DFT results

When a neutral gallium-on-aluminum antisite defect in Ga5AlN3P3 (P3m1) (48-atom cell) is calculated with PBEsol, the mean outward shift of the defect site's first shell of neighbours is 0.052 Å and the largest shift of a host atom is 0.053 Å.
We ran HSE06@PBE on a (100) film of InGaAlAs3 (about 8 Å thick ({100} on the underlying tetragonal axes), with P for the outermost As) and found that its theoretical smallest direct gap is 1.811 eV.
When a 2D slab of CuI (P3m1) (2 layers) is calculated with r2SCAN+D3(BJ), the cleavage energy is 0.29 J/m².
In experiments on BAs (cubic, F-43m), the band gap is 1.81 eV. We ran HSE06@PBE on w-BAs and found that its theoretical widest gap near the Fermi level is 1.792 eV and its theoretical gap between filled and empty levels is 1.792 eV.
We ran PBEsol on the (100) facet of ScTaO4 (I-4m2) (5.9 Å film) and found that its surface energy is 1.06 J/m².
We ran PBE on the (11-20) facet of InGaSb2 (P3m1) (6.7 Å film) and found that its electron affinity is 4.37 eV.
We ran LDA on In2MnFeO6 (P-6m2) and found that its density of states within about 0.4 eV of the Fermi level is 0.173 states/eV per atom, its spin polarisation near the Fermi level is -15.27 % and its largest spin moment on one atom is 4.070 μB.
We ran revTPSS on an aluminum-for-carbon substitution in LiC (Immm) (under -1.5% of biaxial strain in the (100) plane, 1 in 16) and found that its net spin moment of the cell is 0.926 μB and its largest spin moment on one atom is 0.085 μB.
When the (11-20) surface of Mg2AsI (P3m1) (6.2 Å film) is calculated with HSE06@PBE, the theoretical smallest direct gap is 1.592 eV.
Experimentally, PdGe (Pnma) has a = 5.782, b = 3.481, c = 6.259 Å (diffraction, on the paper's own axes). When orthorhombic PdGe is calculated with PBEsol, the lattice constant a is 5.716 Å, the lattice constant b is 3.570 Å, the lattice constant c is 6.203 Å, the density is 9.396 g/cm³, the mean distance to the nearest neighbour is 2.483 Å and the shortest distance between two atoms is 2.483 Å.
Experimentally, PdSe2 (Pbca) has a volume of 21.20 Å³/atom (diffraction). When PdSe2 (Pa-3) is calculated with PBEsol, the volume is 19.4 Å³ per atom.
Experiment gives GaP (F-43m) an ionisation energy of 5.86 eV. When the (11-20) facet of wurtzite GaP (9.7 Å film) is calculated with MS2, the ionization potential is 5.72 eV.
When a (110) film of ZnTe (about 9 Å thick) is calculated with PBE, the electron affinity is 3.50 eV.
When the (11-20) surface of delta-WN (P-6m2) (8.6 Å film) is calculated with PBE, the mean distance to the nearest neighbour is 2.139 Å, the distance between the film's outermost nuclei is 7.049 Å and the shortest distance between two atoms is 2.099 Å.
When the (001) surface of Co (Fm-3m) (6.9 Å film) is calculated with PBE, the density of states within about 0.2 eV of the Fermi level is 1.189 states/eV per atom, the spin polarisation near the Fermi level is -75.17 % and the largest spin moment on one atom is 1.802 μB.
When a carbon-for-nitrogen substitution (site 6 of 6) in In2Ga3AlN6 (P3m1) (1 in 24) is calculated with r2SCAN, the substitution energy is 3.46 eV.